According to PBEsol+SOC, tetragonal Al3 Co4 Fe1 in P4/mmm has a magnetic moment per atom of 0.6 μ_B/atom.
At the PBEsol+SOC level, rhombohedral Mg2 Nb1 O6 Ti1 in R3 shows a magnetic moment per atom of 0.1 μ_B/atom.
According to N12-SX, tetragonal Br5 Cs2 Mo1 O1 in I4mm (+3% biaxial strain in (001), no Poisson relaxation) has a magnetic moment per atom of 0.1 μ_B/atom.
According to DFT-LDA, tetragonal Co1 Mn3 Ni4 in P4/mmm (uniaxial strain ε = +2.4% along [110]) (remark: not the ground state) has a magnetic moment per atom of 0.9 μ_B/atom.
According to rVV10, trigonal Se3 Te1 V1 W1 in P3m1 has a magnetic moment per atom of 0.1 μ_B/atom.
According to LAK, orthorhombic B2 Mn2 Rh1 in Cmmm has a magnetic moment per atom of 1.4 μ_B/atom.
At the optPBE-vdW level, tetragonal Cr1 V3 in P4/mmm (at the lattice parameters of Ta3Cr) (remark: doubtful) shows a magnetic moment per atom of 0.1 μ_B/atom.
At the r2SCAN+rVV10 level, trigonal Hf2 Se4 Te2 V1 in P3m1 shows a magnetic moment per atom of 0.1 μ_B/atom.
At the rMS-RPBEl level, hcp Co in P6_3/mmc (sheared by +1.5% between the [1-100] and [0001] axes) shows a magnetic moment per atom of 1.7 μ_B/atom. Measurements on unstrained Co (P63/mmc) find a saturation moment per atom of 1.72 μB (single crystal, Magnetization curves down to 2.4 K).
According to GGA-PBEsol, monoclinic Cr1 Ni2 Pt2 in C2/m (remark: not the ground state) has a magnetic moment per atom of 0.1 μ_B/atom.
According to DFT-LDA, tetragonal La1 Ni1 O2 in P4/mmm (-1.6% (001) biaxial strain) (remark: doubtful) has a magnetic moment per atom of 0.0 μ_B/atom.
At the HLE17 level, Fr2MoOI5 in I4mm (remark: not the ground state) shows a magnetic moment per atom of 0.1 μ_B/atom.
According to HSE12, elpasolite Cs2KCuF6 (-1.6% (111) biaxial strain) has a magnetic moment per atom of 0.2 μ_B/atom.
At the GGA-PBEsol level, tetragonal Ag1 Bi1 Cr2 F8 in I422 shows a magnetic moment per atom of 0.7 μ_B/atom.
According to LDA+U, orthorhombic Cu2 O6 Si1 Sn1 in Pmm2 (remark: not the ground state) has a magnetic moment per atom of 0.2 μ_B/atom.
According to GGA-PBEsol, Hf2VTiN4 in Pmm2 (on the lattice of Hf2ZrTiN4) has a magnetic moment per atom of 0.1 μ_B/atom.
According to HISS, monoclinic Fe1 Na1 S4 Ti1 in Cm (under an applied pressure of 2.5 GPa) has a magnetic moment per atom of 0.1 μ_B/atom.
According to GGA-PBEsol, tetragonal Ag1 Tb1 Te2 in P-42_1m has a magnetic moment per atom of 0.0 μ_B/atom.
At the r2SCAN+D3(BJ) level, trigonal Hf4 S6 Se4 V1 in P3m1 shows a magnetic moment per atom of 0.1 μ_B/atom.
At the DFT-LDA level, L12 Fe3Ga (sheared by +3% between the [001] and [110] axes) shows a magnetic moment per atom of 1.7 μ_B/atom.
According to r²SCAN, trigonal Ag1 Co2 Ru1 in P3m1 has a magnetic moment per atom of 0.9 μ_B/atom.
At the PBEsol+SOC level, L21 TaCo2Al (uniaxial strain ε = -0.75% along [110]) shows a magnetic moment per atom of 0.5 μ_B/atom. As measured, unstrained TaCo2Al (L2_1, Fm-3m) has a saturation moment per atom of 0.375 μB.
According to HSE, cubic Al1 Ge1 V6 in Pm-3 (remark: doubtful) has a magnetic moment per atom of 0.3 μ_B/atom.
At the GGA-PBEsol level, hexagonal Co1 Ge1 Ti1 in P-62m (+1.2% (0001) biaxial strain) shows a magnetic moment per atom of 0.1 μ_B/atom.